{"compound": "Ba2ZrGeO6", "space_group": "P4/mmm", "system": "P4/mmm order with 67% unlike pairs", "method": "RPA@r²SCAN", "energy relative to the Fm-3m order [meV/atom]": 35.34}
{"compound": "Ag₆CdGa", "space_group": "P4/mmm, tetragonal", "method": "PET-MAD-S 1.6 (machine-learned potential)", "bulk modulus [GPa]": 79}
{"compound": "CsMg2Zn2Bi3", "space_group": "R-3m", "method": "PET-MAD-S 1.6 (machine-learned potential)", "remark": "without LO-TO splitting", "highest zone-center phonon [cm-1]": 296}
{"compound": "BaScB₂O₆", "space_group": "R3̄, rhombohedral", "system": "under uniaxial strain of -1% in the [11̄00] direction", "method": "SevenNet-0 (machine-learned potential)", "volume [Å³/atom]": 14}
{"compound": "Y4GaAlN6", "space_group": "C2/m", "system": "on the lattice of Y4GaScN6", "method": "evGW0@r²SCAN", "calculated band gap [eV]": 1.7}
{"compound": "IrSbTe", "space_group": "P2₁3, cubic", "method": "DFT (PBEsol)", "hole mass (harmonic mean over directions) [m_e]": 0.274}
{"compound": "MoPd₇", "space_group": "I4/mmm, tetragonal", "system": "biaxial ε∥ = -1.5%, (100) plane", "method": "hybrid DFT (HSE06)", "calculated band gap [eV]": 0.0}
{"compound": "B2 FeAl", "system": "biaxial ε∥ = +0.8%, (111) plane", "method": "EAM (force field)", "volume [Å³/atom]": 14, "measured": "unstrained FeAl (Pm-3m): volume 12.32 Å³/atom (diffraction)"}
{"compound": "Cd₂OTe", "space_group": "I4̄2d, tetragonal", "system": "biaxial ε∥ = +1.5%, (100) plane", "method": "DFT (r2SCAN)", "lattice constant c [Å]": 11.54, "density [g/cm³]": 6.347, "mean distance to the nearest neighbour [Å]": 2.386, "shortest distance from Cd to its first shell of neighbours [Å]": 2.231, "longest distance from Cd to its first shell of neighbours [Å]": 2.239, "strain normal to the (100) plane [%]": -2.460}
{"compound": "Ta₃Pd", "space_group": "Cmmm, orthorhombic", "system": "external pressure of 8 GPa", "method": "SCAN", "density of states within about 0.2 eV of the Fermi level [states/eV per atom]": 0.861, "mean Fermi velocity [10⁵ m/s]": 4.467}
{"compound": "Ba₂RuPdZn", "space_group": "Imm2, orthorhombic", "method": "MACE-MPA-0 (machine-learned potential)", "formation energy [eV/atom]": -0.1}
{"compound": "KCd₂F₅", "space_group": "Immm, orthorhombic", "method": "DFT (PBEsol)", "remark": "doubtful", "hole mass (harmonic mean over directions) [m_e]": 7.639}
{"compound": "double perovskite Ba₂MnWO₆", "method": "AM05", "remark": "not the ground state", "volume [Å³/atom]": 14}
{"compound": "SrRuSn3", "space_group": "I4mm", "method": "DFT (PBEsol)", "formation energy [eV/atom]": -0.4}
{"compound": "Mo2In2C", "space_group": "P63/mmc", "system": "-1% biaxial strain in the (0001) plane", "method": "DFT (PBEsol)", "density of states within about 0.2 eV of the Fermi level [states/eV per atom]": 0.447, "energy relative to the unstrained cell [meV/atom]": 3.086, "mean in-plane stress, positive in tension [GPa]": -2.943}
{"compound": "Nb₅WMn₄", "space_group": "P4/mmm, tetragonal", "method": "PET-OMat-S (machine-learned potential)", "volume [Å³/atom]": 15}
{"compound": "YCuTe2", "space_group": "C2/m", "method": "DFT (r2SCAN)", "transverse speed of sound in a polycrystal [km/s]": 1.858, "elastic Debye temperature [K]": 203.5}
{"compound": "Y₄Ag₄Se₃STe₄", "space_group": "Pm, monoclinic", "system": "+1.8% shear, axes [001] and [010]", "method": "r²SCAN+D3(BJ)-ATM", "calculated band gap [eV]": 1.9}
{"compound": "C₃H₇PO₂", "space_group": "P1̄, triclinic", "system": "external pressure of 2 GPa", "method": "MACE-MPA-0+D3(BJ) (machine-learned potential)", "volume [Å³/atom]": 9}
{"compound": "HfPtSSe3", "space_group": "Pm", "method": "MACE-MPA-0+D3(BJ) (machine-learned potential)", "shear modulus (Hill average) [GPa]": 22.13, "Young's modulus (Hill average) [GPa]": 57.19, "Poisson's ratio (Hill average)": 0.292}
{"compound": "ScInSi₂", "space_group": "P3̄m1, trigonal", "method": "r²SCAN+SOC", "formation energy [eV/atom]": -0.2}
{"compound": "Y3ScGa2Se6", "space_group": "Cm", "method": "HISS", "volume [Å³/atom]": 24}
{"compound": "La₂MnPt₃As₄", "space_group": "P4̄m2, tetragonal", "system": "FM state", "method": "hybrid DFT (HSE06)", "remark": "doubtful: it includes the strain energy of another functional's geometry", "formation energy [eV/atom]": -1.1}
{"compound": "Co4Pt5Cu", "space_group": "P4/mmm", "system": "+2% biaxial strain in the (001) plane", "method": "DFT-LDA", "magnetic moment [μB/atom]": 0.9}